PBEsol gives Hf3Ti3N4O6 (space group Cm, monoclinic) (+2.4% (001) biaxial strain) a computed band gap of 1.96 eV. non-SCC DFTB (tight binding) gives SiO2 (space group I4/mmm, tetragonal) (under 6 GPa pressure) a volume of 16.0 Å³ per atom. Measurements on SiO2 (P3221) at ambient pressure find a volume of 12.56 Å³/atom (diffraction). PET-OMat-S (machine-learned potential) gives Mn2PtPd (space group P4/mmm) (remark: not the ground state; without LO-TO splitting) a highest zone-center phonon of 231 cm⁻¹. PBE predicts that BaFe2Al9 (space group P6/mmm, hexagonal) (-0.5% (0001) biaxial strain) (remark: doubtful) has a density of states within about 0.4 eV of the Fermi level of 0.532 states/eV per atom. PBEsol predicts that a two-dimensional crystal of HfTaTe4 (in-plane strain: +2%, biaxial) has a work function of 4.58 eV. MACE-MPA-0 (machine-learned potential) predicts that Co5Pd2 (space group C2/m) has a bulk modulus of 184 GPa. GW (G0W0 from PBE) gives rutile TiO2 a computed smallest direct gap of 3.320 eV. When it is measured, the smallest direct gap is 3.2 eV (rutile). PBEsol gives WO3 (space group Pm-3m) (-3% uniaxial strain along [110], other dimensions held) (remark: doubtful) a lowest optical phonon at the zone centre (negative if imaginary) of -328.7 cm⁻¹. PET-OMat-S+D3(BJ) (machine-learned potential) gives Sc3InAlN5 (space group R3m, rhombohedral) (+1% (0001) biaxial strain) a volume of 11.1 Å³ per atom. PBE predicts that CsCl-type CuZr has a density of states within about 0.2 eV of the Fermi level of 1.364 states/eV per atom and a mean Fermi velocity of 2.973 10⁵ m/s. r²SCAN predicts that Cd3SnS2Te2 (space group P4/mmm, tetragonal) has a density of 6.316 g/cm³, a mean distance to the nearest neighbour of 2.854 Å, a lattice constant a of 4.135 Å, a lattice constant c of 11.92 Å and a mean distance from the Cd site to its 6 nearest neighbours of 2.933 Å. PBEsol gives Hf2ZrSnO8 (space group P-4m2, tetragonal) a volume of 11.1 Å³ per atom. PBE+D3(BJ) gives Mg3H4Se5 (space group P-3m1, trigonal) (under 2 GPa pressure) a change in volume of -6.016 %. LAK predicts that YGaAl2N4 (space group C2/m) (-0.5% uniaxial strain along [100]) (remark: doubtful: it relaxed to a cell whose proportions differ from the given one's by over 8%) has an electron effective mass of 0.28 electron masses. PBEsol predicts that GaGeSbSe4 (space group I-4m2, tetragonal) has a density of states within about 0.2 eV of the Fermi level of 0.298 states/eV per atom. PBEsol predicts that RbLiTaNbO6 (space group R3m, rhombohedral) has a volume of 12.8 Å³ per atom.